[PBEsol] MnRhP in Pnma: average volume per atom = 12.7 A^3/atom
[PBEsol] HfZr2Au2NiAl3 in Amm2: average volume per atom = 17.2 A^3/atom
[r2SCAN] SrZn2Sn2 in P2_1/m: average volume per atom = 24.2 A^3/atom
[r2SCAN] CrPdAs in P-62m: average volume per atom = 15.6 A^3/atom
[HSE06] CdCo2F6 in P-31m: average volume per atom = 13.0 A^3/atom
[PBEsol] ordered Mg0.5Cd1.5Cu3Si in P3m1: average volume per atom = 14.1 A^3/atom
[r2SCAN] In3TaO4 in Imm2: average volume per atom = 18.3 A^3/atom
[GFN1-xTB (tight binding)] ordered PbSe0.25Te0.5S0.25 in Cmmm: average volume per atom = 27.7 A^3/atom
[r2SCAN] Hg3Zn3Se2Te4 in Pmm2: average volume per atom = 29.8 A^3/atom
[r2SCAN] ZrNbMo2Cr4C4 in I4mm: average volume per atom = 11.5 A^3/atom
[PBEsol] Nb2W5 in R-3m: average volume per atom = 16.1 A^3/atom
[r2SCAN] In2BiSe in Fddd: average volume per atom = 27.9 A^3/atom
[HSE06] Ta2O5 (ditantalum pentoxide) in C2/m: average volume per atom = 18.0 A^3/atom; vs measured: Ta2O5 (Pmmm): volume = 12.73 Å³/atom (diffraction)
[PBEsol] Cr8C5P3 in C2: average volume per atom = 9.3 A^3/atom
[r2SCAN] Ti3VC3N in Cm: average volume per atom = 9.6 A^3/atom
[SevenNet-0 (machine-learned potential)] Ca2GaSi in Amm2: average volume per atom = 25.4 A^3/atom